Simulation summary

r2SCAN gives HfTa₂N₂ (R-3m, No. 166) an average volume per atom of 12.7 Å^3/atom.
r2SCAN+rVV10 predicts that wurtzite ZnS (P6₃mc, No. 186) has an average volume per atom of 19.4 Å^3/atom. In the lab, it shows a volume of 19.81 Å³/atom (diffraction).
r2SCAN+rVV10 predicts that Tl₂HgS₄ (I-42m, No. 121) has an average volume per atom of 26.0 Å^3/atom.
r2SCAN predicts that ordered K₁.₅Li₀.₅BeF₄ (P-3m1, No. 164) has an average volume per atom of 12.8 Å^3/atom.
r2SCAN gives Mg₂GaSbN₄ (Pc, No. 7) an average volume per atom of 12.9 Å^3/atom.
r2SCAN predicts that CaYIr₄ (F-43m, No. 216) has an average volume per atom of 17.8 Å^3/atom.
r2SCAN+rVV10 gives Cs5SnAs3 (Pnma) an average volume per atom of 40.5 Å^3/atom.
r2SCAN predicts that SrCdO₂ (I4₁/amd, No. 141) has an average volume per atom of 15.0 Å^3/atom.
r2SCAN+rVV10 predicts that TlTe3 (Im-3m) has an average volume per atom of 31.9 Å^3/atom.
r2SCAN predicts that VCr₂Ge (Fm-3m, No. 225) has an average volume per atom of 13.0 Å^3/atom.
r2SCAN+rVV10 predicts that ordered Al₂Ge₀.₅Si₀.₅Te (I-4, No. 82) has an average volume per atom of 26.4 Å^3/atom.
r2SCAN+rVV10 gives TlHg₃Cd₃GeAs₃Se₁₂ (R3, No. 146) an average volume per atom of 28.6 Å^3/atom.
r2SCAN+rVV10 gives K₃AgAl₄O₈ (P2₁, No. 4) an average volume per atom of 13.8 Å^3/atom.
r2SCAN+rVV10 predicts that YAsO3 (P21/c) has an average volume per atom of 14.9 Å^3/atom.
r2SCAN+rVV10 predicts that AcBi₂ (Cmce, No. 64) has an average volume per atom of 35.6 Å^3/atom.
r2SCAN predicts that PbTe (P63/mmc) has an average volume per atom of 35.1 Å^3/atom. Experiment gives PbTe (Fm-3m) a volume of 33.73 Å³/atom (diffraction).
r2SCAN gives TaNb2VIr4Ge4 (I-42m) an average volume per atom of 17.5 Å^3/atom.
r2SCAN gives Ga4Al (R-3) an average volume per atom of 19.0 Å^3/atom.
r2SCAN predicts that γ-CuI has an average volume per atom of 27.3 Å^3/atom. In experiments on it, the volume is 27.74 Å³/atom (diffraction).
r2SCAN+rVV10 gives Y₃Bi₂Te₃ (P4/nmm, No. 129) an average volume per atom of 29.9 Å^3/atom.
r2SCAN gives ordered Ta₀.₂₅Nb₀.₇₅N (P-6m2, No. 187) an average volume per atom of 10.8 Å^3/atom.
r2SCAN predicts that SrMgCoH6 (P4/nmm) has an average volume per atom of 9.1 Å^3/atom.
r2SCAN+rVV10 predicts that NaGaTe₂ (P3m1, No. 156) has an average volume per atom of 31.2 Å^3/atom.
r2SCAN gives DyNbO₄ (I4₁/a, No. 88) an average volume per atom of 12.3 Å^3/atom.
r2SCAN+U predicts that Tl₄TiSnO₆ (Pmn2₁, No. 31) has an average volume per atom of 20.6 Å^3/atom.
HSEsol gives CuPt-ordered InGaSb2 (R3m) an average volume per atom of 31.0 Å^3/atom.
r2SCAN+rVV10 gives VO₂F (Cmcm, No. 63) an average volume per atom of 11.6 Å^3/atom.
r2SCAN predicts that PbRu₂O₆ (P-31m, No. 162) has an average volume per atom of 13.5 Å^3/atom.
r2SCAN predicts that weberite-type La₃TaO₇ has an average volume per atom of 15.0 Å^3/atom.
r2SCAN predicts that B₂P₂O₇F₂ (P-1, No. 2) has an average volume per atom of 10.7 Å^3/atom.
r2SCAN predicts that DyCo2B2 (I4/mmm) has an average volume per atom of 11.6 Å^3/atom.
HSE06 gives Al2Si2O7 (P21/c) an average volume per atom of 10.4 Å^3/atom.